Calculated properties

CdHg3S4 in P-43m | HSE12 | volume 26 Å^3/atom
InSbGeS4 in R3m | r2SCAN+rVV10 | m<sub>h</sub>* (harmonic average over directions) 0.730 m₀
Al<sub>6</sub>InN<sub>7</sub> in R3m, rhombohedral, +1% uniaxial strain along [0001], other dimensions held | HSE06 hybrid DFT | calculated E<sub>g</sub>^dir 2.423 eV
AsMn<sub>2</sub> in P4/nmm, tetragonal, on the lattice of Mn2Sb | PBEsol+SOC | D(E) averaged from about 0.2 eV below to about 0.2 eV above E<sub>F</sub> 0.828 states/eV per atom | largest local spin magnetic moment μ<sub>spin</sub> 3.438 μ_B | magnitude of the largest atomic orbital magnetic moment 0.028 μ_B [observed: unstrained AsMn2 (Cu2Sb (C38) type, P4/nmm): ordered moment = 3.5 μB (for Mn, 298 K, B site, neutron diffraction)]
BaO<sub>8</sub>P<sub>2</sub>Si in C2/m, monoclinic, -3% uniaxial strain along [010] | r2SCAN meta-GGA (remark: without LO-TO splitting) | highest optical phonon frequency at Γ 1229 cm⁻¹
ordered Sc<sub>0.4</sub>Al<sub>0.6</sub>N in Imm2, orthorhombic | r2SCAN meta-GGA | calculated VBM–CBM gap 3.1 eV
InAlO2Cl2 in Pmm2 | optB88-vdW | CBM effective mass 0.40 m₀
Ga2Al4Sb3As3 in Pmm2 | revTPSS | m<sub>h</sub>* (harmonic average over directions) 0.166 m₀
Al<sub>6</sub>Pt<sub>4</sub>RhRu in I4/mmm, tetragonal | PET-OMat-S (machine-learned potential) (remark: without LO-TO splitting) | highest optical phonon frequency at Γ 355 cm⁻¹
Ge<sub>2</sub>HfTaV<sub>2</sub> in P4mm, tetragonal | BLYP | calculated VBM–CBM gap 0.0 eV
Mg<sub>2</sub>P<sub>3</sub>SbSn<sub>2</sub> in C2, monoclinic | HSE06 hybrid DFT | mean Mg–neighbor distance (4 nearest neighbors) 2.618 angstrom
BiNb<sub>2</sub>O<sub>8</sub>Sb in P-1, triclinic | DFT (PBEsol) | static k value 38
Cd<sub>4</sub>S<sub>2</sub>SeTe in C2/m, monoclinic | HSE06 hybrid DFT | D(E) averaged from about 0.2 eV below to about 0.2 eV above E<sub>F</sub> 0.071 states/eV per atom
Al2Te5 in Cmc21, +2% biaxial strain in the (001) plane, other dimensions held | HSE06+D3 | lowest zone-center optical phonon frequency (negative if imaginary) -29.02 cm⁻¹
BiSbSe<sub>5</sub>Sn<sub>2</sub> in Cm, monoclinic | PET-MAD-S 1.6 (machine-learned potential) | formation enthalpy -0.4 eV per atom
MgLuNS in P4/mmm | r2SCAN meta-GGA | calculated VBM–CBM gap 1.1 eV
Ga2Al2PAs3 in Fmm2, +1.5% biaxial strain in the (001) plane | PET-OMat-S (machine-learned potential) | volume 23 Å^3/atom
2H-NbSe2 in P63/mmc, +4.5% shear strain between [1-100] and [0001] | HISS | calculated VBM–CBM gap 0.0 eV [observed: unstrained NbSe2 (P63/mmc): band gap = 0 eV (a metal, no gap)]
Cd<sub>4</sub>STe<sub>4</sub>Zn in R3m, rhombohedral | DFT (PBEsol) | volume 31 Å^3/atom
K2ZnGeO4 in I-4, on the lattice of K2CdGeO4 | r2SCAN+D3(BJ) | static k value 12
S<sub>2</sub>SeY<sub>2</sub> in Immm, orthorhombic, +2.25% shear strain between [010] and [100] | r2SCAN meta-GGA | avg. NN distance r<sub>NN</sub> 2.753 angstrom | d<sub>min</sub>(S–first shell) 2.724 angstrom | distance from sulfur to the furthest atom in its first coordination sphere 2.727 angstrom
H<sub>6</sub>HgRuSr in R3m, rhombohedral | HSE06 hybrid DFT | formation enthalpy -0.3 eV per atom
Y2C3N6 in C2/m | r2SCAN meta-GGA | lowest zone-center optical phonon frequency (negative if imaginary) 110.5 cm⁻¹ | direction-averaged optical dielectric constant 4.208 | polarization-averaged long-wavelength refractive index 2.051
AgCuSnY<sub>2</sub> in Pm, monoclinic | DFT-LDA | calculated VBM–CBM gap 0.0 eV